Simulation summary

r2SCAN gives a (001) slab of wurtzite-derived Zn$_{2}$SbN$_{3}$ (remark: may be polar) a surface energy of 1.44 J/m². r2SCAN predicts that La5Ga2Sb2 (Cmce) has a calculated band gap of 0.00 eV. r2SCAN predicts that BSe (R$\bar{3}$m, #166) has an electronic permittivity by r2SCAN of 6.42. r2SCAN gives ZrFe4Si2 (Pnnm) a bulk modulus of 149 GPa. r²SCAN+rVV10 gives HfNb$_{3}$Ga$_{2}$C$_{2}$ (P3m1, #156) a volume of 14.7 Å³ per atom. HSE06 predicts that Zn$_{3}$TeSe$_{2}$ (P3m1, #156) has a calculated least direct gap of 1.56 eV and a calculated band gap with spin-orbit coupling of 1.26 eV. r2SCAN predicts that OsAsSe (P2$_{1}$/c, #14) has a density of 10.59 g/cm³, an energy above competing phases of -67 meV/atom and a cohesive energy of 4.85 eV/atom. In the lab, it shows a density of 10.77 g/cm³ (arsenopyrite type, 298 K, X-ray density). r²SCAN+rVV10 gives LaRuGa$_{2}$ (Cmcm, #63) a mean surface energy of the equilibrium shape of 1.318 J/m², a share of the equilibrium shape on its main form of face of 26 %, a flatness of the equilibrium shape of 1.01, an elongation of the equilibrium shape of 1.03, a sphericity of the equilibrium shape of 0.95 and a formation energy of a 5 nm particle of -0.385 eV per atom. the study of adsorption in HSE06 (starting from r²SCAN's structures) predicts that a (11$\bar{1}$) slab of CuSn$_{2}$Sb$_{3}$ (Cc, #9) (remark: on one of two sides that nearly tie; at this coverage) has an adsorption energy of N by HSE06 of 1.73 eV. r2SCAN gives Sc$_{2}$Zr$_{2}$N$_{3}$ (C2/m, #12) a net moment of 0.00 μB per atom. HSE06 predicts that Zn$_{2}$TaN$_{3}$ (Pmc2$_{1}$, #26) has a calculated band gap of 1.91 eV. As measured, Zn2TaN3 (alloy, P63mc) has a band gap of 2.4 eV (film, UV-Vis absorption). r2SCAN predicts that Ti$_{3}$GaC (Cmcm, #63) has a net moment of 0.00 μB per atom.